| compound | symmetry | case | method | remark | result | experiment |
|---|---|---|---|---|---|---|
| orthorhombic Cu₂SiSe₂S | #36 | - | r2SCANh | - | computed bandgap 1.85 eV | - |
| hexagonal YAg₂Zn₃ | #191 | (0001) surface, slab: large | DFT-r2SCAN | - | E_ads(O) from r2SCAN -0.627 eV | - |
| tetragonal Ta₄Nb₄Ru | #139 | - | DFT-r2SCAN | - | K_0 204 GPa | - |
| Fe2TiSi | Fm-3m | - | first-order quasi-harmonic phonons in HSE06 (with r2SCAN's k-mesh correction) | - | HSE06 volume at 300 K including vibrational effects 11.19 A^3/atom; proportion of the positive thermal expansion contribution cancelled by negative-Grüneisen phonons at 300 K in HSE06 0.00 % | - |
| tetragonal BeGeAs₂ | #122 | - | r2SCAN+rVV10 | - | shear modulus 59 GPa; tensile modulus 141 GPa | - |
| orthorhombic UPtZn | #62 | (100) surface | DFT-r2SCAN | - | surface energy 1.46 J/m^2 | - |
| monoclinic Sc₆SbSe₅ | #12 | (131) surface | DFT-r2SCAN | - | surface energy 0.51 J/m^2 | - |
| tetragonal La₉Sb₅O₅ | #85 | - | r2SCAN+rVV10 | - | mean atomic volume 26.8 A^3/atom | volume 26.66 Å³/atom (diffraction) |
| tetragonal PuInBi₂ | #123 | - | DFT-r2SCAN | - | mass density 11.40 g/cm^3; energy above the convex hull of competing phases 18 meV/atom; atomisation energy per atom 2.98 eV/atom; density of states at the Fermi energy 0.82 per eV per atom | - |
| monoclinic TiNbS₄ | #12 | - | optB86b-vdW | - | total magnetic moment per atom 0.00 μB/atom | - |
| orthorhombic Ni₂GaGe₃ | #20 | (011) surface, spin polarization neglected | DFT-r2SCAN | - | work function Φ 4.71 eV | - |
| orthorhombic Ti₃GeO₈ | #21 | Vac_O× center, O-rich growth conditions | DFT-r2SCAN | - | formation energy 4.57 eV | - |
| CaSiTeO6 | P312 | - | DFT-r2SCAN | - | K_0 130 GPa | - |
| orthorhombic MgZr₂N₃ | #62 | - | DFT-r2SCAN | - | elongation of the Wulff polyhedron 1.01; flatness of the minimum-surface-energy crystal shape 1.02; weighted surface energy γ̄ (Wulff shape) 1.438 J/m^2; ΔE_f (5 nm particle) -1.587 eV/atom; sphericity (Wulff construction) 0.82 | - |
| orthorhombic ZnSnP₁₄ | #62 | - | DFT-HSE06 | - | minimum site-exchange energy of two unlike atoms 1.95 eV | - |
| trigonal BiCo₂O₆ | #162 | (0001) surface | DFT-r2SCAN | - | work function Φ 5.03 eV | - |
| tetragonal ZrTaSb | #139 | - | DFT-r2SCAN | - | shear modulus 47 GPa; tensile modulus 127 GPa | - |
| monoclinic As₂Se₃ | #14 | - | DFT-HSE06 | - | computed lowest direct bandgap 2.25 eV; computed fundamental gap including spin–orbit effects 1.98 eV | band gap 2.1 eV (crystalline); As2Se3 (phase not stated): smallest direct gap 2.0 eV (single crystal, 300 K, optical absorption) |
| tetragonal AgIn₃Sb₂Te₂ | #115 | - | r2SCAN+rVV10 | - | mean atomic volume 34.2 A^3/atom | - |
| Hf3CN2 | Immm | - | DFT-r2SCAN | - | mean atomic volume 11.8 A^3/atom | - |
| monoclinic KCa₇V₈O₁₆ | #5 | - | DFT-HSE06 | - | mean atomic volume 11.6 A^3/atom | - |
| tetragonal Hf₂TiSi₂ | #127 | - | DFT-r2SCAN | - | mass density 8.92 g/cm^3; energy above the convex hull of competing phases 28 meV/atom; atomisation energy per atom 6.22 eV/atom; density of states at the Fermi energy 0.37 per eV per atom | - |
| triclinic Be₈PbSn₇As₁₂P₄ | #1 | (11̄0) surface | DFT-r2SCAN | may be polar | surface energy 0.87 J/m^2 | - |
| TiNiSi-type MnNiSi | - | (210) surface | DFT-r2SCAN | - | surface energy 1.81 J/m^2 | - |